We ran Stillinger-Weber (force field) on 10H-ZnS (space group P63mc) (-1% uniaxial strain along [11-20]) and found that its mean atomic volume is 19.7 Å³ per atom. As measured, unstrained ZnS (10-layer polytype, P63mc) has a volume of 19.76 Å³/atom (diffraction). We ran PET-MAD-S 1.6 (machine-learned potential) on ScVGaAs (space group #31) and found that its mean atomic volume is 16.4 Å³ per atom. When PbAl2O4 (space group #40) is calculated with MACE-MPA-0 (machine-learned potential), the mean atomic volume is 14.8 Å³ per atom. Experiment gives PbAl2O4 (Ama2) a volume of 14.14 Å³/atom (diffraction). We ran PBE+D4 on ordered AlP0.5As0.5 (space group #160) (-0.75% [11-20] uniaxial strain) and found that its mean atomic volume is 21.4 Å³ per atom. When SrCaF4 (space group R-3m) is calculated with DFT-PBEsol, the mean atomic volume is 14.6 Å³ per atom. We ran PBEsol+U on CdZnSSe (space group #160) (-0.5% (0001) biaxial strain) and found that its mean atomic volume is 22.9 Å³ per atom. We ran rev-vdW-DF2 on MgGeSn4O6 (space group #99) (pressure: 4.5 GPa) and found that its mean atomic volume is 15.1 Å³ per atom. When Ga2AlBi3 (space group #119) is calculated with DFT-PBEsol, the mean atomic volume is 31.8 Å³ per atom. We ran DFT (LDA) on Ag3Sb (space group #221) (pressure: 15 GPa) and found that its mean atomic volume is 16.3 Å³ per atom. Measurements on Ag3Sb (Pmm2) at ambient pressure find a volume of 18.69 Å³/atom (diffraction). When RuPt2Ni (space group #123) (-2.4% [110] uniaxial strain) is calculated with SCAN, the mean atomic volume is 13.2 Å³ per atom. When CoNi3Cu2Sn6 (space group #164) is calculated with DFT-PBEsol, the mean atomic volume is 17.1 Å³ per atom. When ordered W0.5Mo0.5S3 (space group #51) is calculated with DFT-PBE, the mean atomic volume is 32.8 Å³ per atom. When WSiO4 (space group #216) (pressure: 1.5 GPa) is calculated with DFT-PBEsol, the mean atomic volume is 22.0 Å³ per atom. When Ni2AuGe (space group Fm-3m) is calculated with revPBE, the mean atomic volume is 13.8 Å³ per atom. When In3Na5O4 (space group #25) (-1% [010] uniaxial strain) is calculated with MACE-MPA-0 (machine-learned potential), the mean atomic volume is 18.2 Å³ per atom. When chalcopyrite AgGaSe2 is calculated with DFT-r2SCAN, the mean atomic volume is 24.9 Å³ per atom. Measurements on AgGaSe2 (I-42d) find a volume of 24.42 Å³/atom (diffraction). We ran MACE-MPA-0 (machine-learned potential) on Ti3V2Ge3 (space group #193) (-1.6% [0001] uniaxial strain) and found that its mean atomic volume is 15.0 Å³ per atom. We ran DFT-PBEsol on ordered AlAs0.25Sb0.75 (space group #8) (-1.5% (010) biaxial strain) and found that its mean atomic volume is 27.1 Å³ per atom. When Ba2ZnN2 (space group I4/mmm) (-1% biaxial strain in the (100) plane) is calculated with MACE-MPA-0 (machine-learned potential), the mean atomic volume is 22.6 Å³ per atom. Experiment gives unstrained Ba2ZnN2 (I4/mmm) a volume of 22.51 Å³/atom (diffraction). We ran PBE+D3(BJ) on Bi2Te2S (space group #166) (-0.8% (0001) biaxial strain) and found that its mean atomic volume is 30.2 Å³ per atom. Experimentally, unstrained Bi2Te2S (R-3m) has a volume of 32.48 Å³/atom (diffraction). When Pd2GeSi (space group P21) (+1.6% biaxial strain in the (001) plane) is calculated with PET-OMAD-S (machine-learned potential), the mean atomic volume is 14.9 Å³ per atom. When Sn2C (space group #74) is calculated with PET-OMAD-S (machine-learned potential), the mean atomic volume is 20.3 Å³ per atom. We ran DFT-PBE on HfTi4N5 (space group R-3m) (+0.75% uniaxial strain along [11-20]) and found that its mean atomic volume is 10.1 Å³ per atom. When tetragonal CuMnAs is calculated with MACE-MPA-0 (machine-learned potential), the mean atomic volume is 14.7 Å³ per atom. When Ga7AlP3As5 (space group Cm) (-1.5% uniaxial strain along [001]) is calculated with GFN1-xTB (tight binding), the mean atomic volume is 22.9 Å³ per atom. When SnGeSi2O8 (space group #5) (-1.2% (100) biaxial strain) is calculated with rigid-ion Morse (force field), the mean atomic volume is 19.0 Å³ per atom. When TiCoGe (space group #189) is calculated with DFT-PBEsol, the mean atomic volume is 13.3 Å³ per atom. We ran DFT-r2SCAN on Pt3NiSiGe3 (space group #6) and found that its mean atomic volume is 15.3 Å³ per atom. We ran PET-OMAD-S+D3(BJ) (machine-learned potential) on CsI (space group #225) and found that its mean atomic volume is 51.7 Å³ per atom. When CsI (Pm-3m) is measured, the volume is 47.62 Å³/atom (diffraction). We ran MACE-MPA-0 (machine-learned potential) on MgCd2O3 (space group P-3m1) (-1% biaxial strain in the (0001) plane) and found that its mean atomic volume is 12.1 Å³ per atom. We ran MACE-MPA-0 (machine-learned potential) on Co4IrSi10 (space group #12) and found that its mean atomic volume is 13.5 Å³ per atom. When SnSi3C2Ge2 (space group #8) is calculated with DFT-PBEsol, the mean atomic volume is 15.9 Å³ per atom.